Calculated properties

DFT-PBE predicts that C-site P (next to 2 Hf and 4 Ta) in Ta$_3$HfC$_4$ (R-3m, no. 166) (biaxial ε$_∥$ = +3% on (111), doping level 1/16) has a unit-cell edge length a of 6.574 angstrom, a unit-cell edge length c of 7.779 angstrom, a mean dopant-site bond length (CN = 6) of 2.454 angstrom and a ΔV/V (per-atom volumes) of 1.557 %. DFT (LDA) gives GeCrTe$_3$ (R-3, no. 148) a magnetic moment per atom of 0.60 μB per atom. Experimentally, it has a saturation moment per atom of 0.6 μB (layered van der Waals honeycomb, single crystal, 2 K, isothermal magnetization). DFT-PBE gives the (110) surface of CsRbFCl (P4mm) (9.5 Å film) an electron affinity (EA) of 1.16 eV. DFT (r2SCAN) gives C-site B (site 5 of 5) in Ge$_3$Si$_5$C$_5$Sn$_3$ (Pm, no. 6) (B doping level: 10%) an average DOS within approximately ±0.4 eV of the Fermi level of 0.104 states/eV per atom. PBE+D3 gives GaAl$_2$InSe$_6$ (Cm, no. 8) a theoretical VBM–CBM gap of 0.52 eV. DFT-PBE gives zinc-blende GaN (F-43m) a mean atomic volume of 11.9 Å^3/atom. Experimentally, GaN (P63mc) has a volume of 11.52 Å³/atom (diffraction). HSE06@PBE gives the Ge$_2$BiSbTe$_5$ (010) surface (Cm, no. 8) (thickness t = 6.2 Å) (remark: doubtful: differences from other cells or methods may come from unequal k-meshes, smearings or other settings) a theoretical VBM–CBM gap of 1.16 eV. DFT-PBEsol gives Mn$_2$BaSb$_2$ (I4/mmm, no. 139) (remark: not the ground state) a unit-cell edge length a of 4.441 angstrom and a unit-cell edge length c of 12.53 angstrom. Experiment gives Mn2BaSb2 (I4/mmm) a = 4.397, c = 14.33 Å (tetragonal ThCr2Si2-type, single crystal, 300 K, single-crystal XRD). DFT-PBEsol predicts that Fe2PtNi (Pmmm) has a magnetic moment per atom of 1.58 μB per atom. DFT (r2SCAN) predicts that a neutral C interstitial defect in NbYSi$_4$ (Amm2, no. 38) (30-atom cell, chemical potentials of the pure elements) (remark: doubtful: it includes the strain energy of another functional's geometry) has an E$_{form}$ of 3.03 eV. DFT (r2SCAN) gives Al$_2$GaScO$_6$ (R3, no. 146) a unit-cell edge length a of 4.975 angstrom and a unit-cell edge length c of 13.25 angstrom. DFT-PBE gives the LiGe (001) surface (I4$_1$/amd, no. 141) (thickness t = 5.7 Å) (remark: doubtful) an average DOS within approximately ±0.2 eV of the Fermi level of 0.176 states/eV per atom. hybrid DFT (HSE06) gives a thin film exposing the (11-20) face of SnMgAs$_2$ (thickness t ≈ 9 Å (ordered-cell indices), Sb substitution at the outermost As sites) a theoretical E$_g$ (direct) of 0.928 eV. DFT-PBEsol predicts that AlInSc$_2$N$_4$ (Pmmm, no. 47) has a m$_e$* of 0.26 m0. optB88-vdW gives a thin film exposing the (100) face of HfO$_2$ (hafnia) (thickness ≈ 7 Å, S substituted for the outermost O) an electron work function of 4.37 eV. DFT-PBEsol gives Nb$_6$AsP$_5$ (Imm2, no. 44) a mean atomic volume of 15.8 Å^3/atom. DFT-PBE gives the (010) surface of SnGe2Te3 (Cm) (6.4 Å film) (remark: doubtful: it includes the strain energy of another functional's geometry) a surface energy σ of 0.33 J/m^2. DFT (r2SCAN) predicts that the (100) surface of Sc3RuC4 (Immm) (6.6 Å film) has a surface energy σ of 2.23 J/m^2. DFT (r2SCAN) gives Zn$_2$Mg$_3$O$_5$ (Immm, no. 71) a formation energy from the elements of -2.40 eV per atom. DFT (r2SCAN) gives PdPtGe$_2$ (Pmn2$_1$, no. 31) a mean atomic volume of 16.3 Å^3/atom. DFT-PBE predicts that Li substituting for Cu in CuO (P42/mmc) (1 in 16) has a unit-cell edge length a of 2.944 angstrom, a unit-cell edge length c of 5.154 angstrom, a mean dopant-site bond length (CN = 4) of 2.034 angstrom and a ΔV/V (per-atom volumes) of -0.713 %. SCAN gives a freestanding sheet of 1T-titanium diselenide (number of layers: 4) an average DOS within approximately ±0.2 eV of the Fermi level of 0.229 states/eV per atom. hybrid DFT (HSE06) gives the (110) surface of AlSb (F-43m) (10.9 Å film) (remark: doubtful: the step to a band edge, which was taken from another method's bands, may not hold here) an electron affinity (EA) of 4.18 eV. As measured, the (110) surface of AlSb (F-43m) has an electron affinity of 3.6 eV (single crystal, (110) face, 300 K). DFT-PBEsol gives a neutral C-on-Ge antisite (site 1 of 2) in Si2CGe (P3m1) (32-atom cell) an average DOS within approximately ±0.4 eV of the Fermi level of 0.195 states/eV per atom.